{"compound": "hexagonal gadolinium oxide", "space_group": "P-3m1", "method": "GGA-PBE", "net magnetic moment μ [μB/atom]": 2.8}
{"compound": "tetragonal Zn2Cd2S2TeSe", "space_group": "P-421m", "system": "2 + 2 superlattice", "method": "GGA-PBEsol", "volume per atom [Å^3/atom]": 25}
{"compound": "trigonal In2GaP3", "space_group": "P3m1", "method": "GGA-PBEsol", "lattice constant a [Å]": 4.053, "c-axis length [Å]": 9.958, "volumetric mass density [g/cm^3]": 4.599, "avg. NN distance r_NN [Å]": 2.447, "mean separation ⟨d⟩ between indium and its 4 closest neighbors [Å]": 2.518}
{"compound": "monoclinic HfTiZr2N4", "space_group": "Cm", "system": "1 + 1 superlattice", "method": "r²SCAN", "formation energy from the elements [eV atom⁻¹]": -1.9}
{"compound": "monoclinic ZrHfTiPdSi4", "space_group": "Pm", "system": "1 + 1 superlattice", "method": "PET-OMat-S (machine-learned potential)", "bulk modulus K [GPa]": 134}
{"compound": "rhombohedral PtAu4", "space_group": "R-3m", "method": "PET-OMat-S (machine-learned potential)", "formation energy from the elements [eV atom⁻¹]": 0.0}
{"compound": "indium monoselenide (InSe)", "system": "freestanding sheet, two layers, turned 180°, Se over a hollow", "method": "PBE+D3", "computed minimum vertical band gap [eV]": 1.060}
{"compound": "orthorhombic BaSrZrSnO6", "space_group": "Pmm2", "system": "2 + 2 superlattice", "method": "GGA-PBE", "volume per atom [Å^3/atom]": 15}
{"compound": "titanium nitride (TiN)", "method": "GGA-PBEsol", "formation energy from the elements [eV atom⁻¹]": -1.9, "measured": "formation enthalpy -338 kJ/mol (fcc)"}
{"compound": "orthorhombic TaAlAg2", "space_group": "Pccm", "system": "2 + 2 superlattice", "method": "GGA-PBE", "density of electronic states g(E) within roughly 0.4 eV on either side of the Fermi level [states/eV per atom]": 0.507}
{"compound": "TiCrN2", "space_group": "P4/mmm", "system": "1 + 1 superlattice", "method": "MACE-MPA-0 (machine-learned potential)", "G_VRH [GPa]": 87.03, "VRH Young's modulus [GPa]": 229.3, "Poisson's ratio from the Hill-averaged bulk and shear moduli": 0.318, "polycrystalline longitudinal sound velocity [km s⁻¹]": 7.355, "speed of sound (shear waves, polycrystal) [km s⁻¹]": 3.802, "θ_D from elastic constants [K]": 613.4}
{"compound": "2H-copper gallium oxide", "method": "GW (G0W0@PBE)", "computed E_gap [eV]": 2.1, "measured": "CuGaO2 (Pna21): optical gap 1.47 eV (at an unstated temperature, by diffuse reflectance, on a powder)"}